Calculated properties

formula  symmetry  system  functional  B_0 [GPa]  lab value
BiSbSe2Te  P3m1  on the lattice of InSbSe2Te  rev-vdW-DF2  54  BiSbSe2Te (alloy, R-3m): bulk modulus = 46.5 GPa (high-pressure X-ray diffraction)
Ba2WAlO6  Fm-3m  -  PET-MAD-S 1.6 (machine-learned potential)  178  -
Ba2AsBr  R-3m  -  PBEsol+D3(BJ)  37  -
Ag2HgSiSe2Te2  Cm  Cm order with 58% unlike pairs  PET-MAD-S 1.6 (machine-learned potential)  44  -
Sr4CdS5  I4/m  -  PET-MAD-S 1.6 (machine-learned potential)  55  -
NaNi2Ga  P63/mmc  -  DFT-PBEsol  47  -
Cu6InSn  P-6m2  -  hybrid DFT (HSE06)  108  -
Y3Co3Sn  Cmcm  -  DFT-PBEsol  96  -
VPt3  Pm-3m  -  DFT (LDA)  293  -
Sc4SbS3  I4/mmm  -  MACE-MPA-0 (machine-learned potential)  80  -
ordered Hg0.5Zn0.5Se0.875Te0.125  P3m1  -  PET-OMat-S (machine-learned potential)  45  -
Mo2WGe2  P4/mbm  on the lattice of Ti2WGe2  DFT (r2SCAN)  202  -